hexagonal germanium carbide [No. 187], 2D form, 1L nanosheet
functional: AM05
remark: doubtful: it includes the strain energy of another functional's geometry
heat of formation: 0.84 eV atom⁻¹

triclinic As7Ga3In4 [No. 1], neutral In-on-Ga antisite defect (site 2 of 2), 28-atom host supercell, chemical potentials taken from the elemental phases
functional: MACE-MPA-0 (machine-learned potential)
energy of formation: 0.21 eV

monoclinic S4TaW [No. 8]
functional: PBE+D3(BJ)
cell parameter a: 11.97 Å
unit-cell parameter b: 3.233 Å
unit-cell parameter c: 5.615 Å
theoretical density: 7.628 g/cc
mean distance to the closest neighbouring atom: 2.423 Å
angle between the a and c axes of the conventional cell: 99.04 deg

TiSiO4 [Cmmm], Ag substituting for Si, 1 in 4
functional: DFT-PBE
calculated largest energy gap near the Fermi level: 0.699 eV
calculated highest occupied to lowest unoccupied eigenvalue gap: 0.000 eV

triclinic CuH2O5S [No. 2], 2D form, 1L nanosheet
functional: PBE+D3(BJ)
largest local spin magnetic moment μ_spin: 0.629 μ_B

body-centered cubic metallic silver
functional: rSCAN
remark: doubtful
mean density of states in a window of roughly ±0.4 eV centred on E_F: 0.262 states/eV per atom

orthorhombic TaW3 (010) surface [No. 65], slab thickness = 4.5 Å
functional: rev-vdW-DF2
mean density of states in a window of roughly ±0.2 eV centred on E_F: 1.174 states/eV per atom

monoclinic antimony(III) bromide [No. 12], 2D form, 1L nanosheet
functional: PBE+D3
CBM depth below vacuum: 4.19 eV

hexagonal SSeTi [No. 187], substitutional Sb on the Se site, 1/8 substitution
functional: DFT (LDA)
remark: doubtful
mean density of states in a window of roughly ±0.4 eV centred on E_F: 0.558 states/eV per atom

cubic gold (111) surface [No. 225], slab thickness = 7.2 Å
functional: DFT (LDA)
vacuum work function: 5.61 eV
measured: work function = 5.5 eV ((111) face, two-photon photoemission)

L12 FePt3, neutral Fe vacancy, periodic cell with 32 atoms
functional: BLYP
mean density of states in a window of roughly ±0.4 eV centred on E_F: 0.996 states/eV per atom
electron spin polarization in an energy window around E_F: -26.33 %
net spin magnetic moment per cell: 28.06 μ_B
largest local spin magnetic moment μ_spin: 3.124 μ_B

rhombohedral BiSScTe2 [No. 160]
functional: PBE+D3(BJ)
mean density of states in a window of roughly ±0.4 eV centred on E_F: 0.287 states/eV per atom